Calculated properties

DFT (PBEsol) run on Fe1 O4 P1 (C2) finished: largest spin moment on one atom = 3.725 μB; vs observed: Fe1 O4 P1 (Pnma): ordered moment 4.15 μB (for Fe, at 2 K, by neutron diffraction, on a powder)
r2SCAN meta-GGA run on C3 Hf1 Ti5 (C2/m), neutral Va_Ti (site 3 of 4), periodic cell with 36 atoms finished: mean outward shift of the defect site's first shell of neighbours = 0.110 Å, largest shift of a host atom = 0.204 Å
r2SCAN meta-GGA run on Hf1 N4 Nb2 V1 (P3m1), (11-20) surface plane, 7.4 Å slab (remark: doubtful) finished: work function = 3.74 eV
r2SCAN meta-GGA run on beta-Sr2SiO4 (P21/c), Ru_Si, 1 in every 4 substituted finished: lattice constant a = 5.718 Å, lattice constant b = 7.090 Å, lattice constant c = 11.20 Å, mean distance from the doped site to its 4 nearest neighbours = 1.887 Å, change in volume per atom = 2.298 %
r2SCAN meta-GGA run on As1 Bi1 S3 (Pnma), (001) surface plane, 13.0 Å slab finished: calculated smallest direct gap = 1.200 eV
rVV10 run on F8 Ge2 V1 (C2/m), neutral Li_i, periodic cell with 33 atoms finished: calculated gap between filled and empty levels = 0.000 eV
r2SCAN+D3(BJ) run on Mo1 Se8 Ta1 W2 (Cm), Te_Se (site 8 of 8), 12.5% Te substitution finished: density of states within about 0.4 eV of the Fermi level = 0.240 states/eV per atom
DFT (PBEsol) run on Fe4CoGa2 (R-3m), Mn substituting for Fe (next to 3 Co, 7 Fe and 4 Ga), 1 in 16 (remark: doubtful) finished: substitution energy = 0.19 eV
PET-OMat-S (machine-learned potential) run on Co5 Fe2 Ti1 (I4/mmm), (100) surface plane, 3.9 Å slab finished: surface energy = 2.25 J/m2
r2SCAN0 run on ordered Mg0.5Zn0.5SiP2 (I-4) finished: calculated widest gap near the Fermi level = 2.827 eV, calculated gap between filled and empty levels = 2.827 eV
HSE06 hybrid DFT run on Rb2NbO3F (I4mm), (100) surface, 4.0 Å film finished: ionization energy = 5.39 eV
r2SCAN meta-GGA run on Ca1 Y3 (P63/mmc), (0001) surface plane, 11.4 Å slab finished: work function = 3.14 eV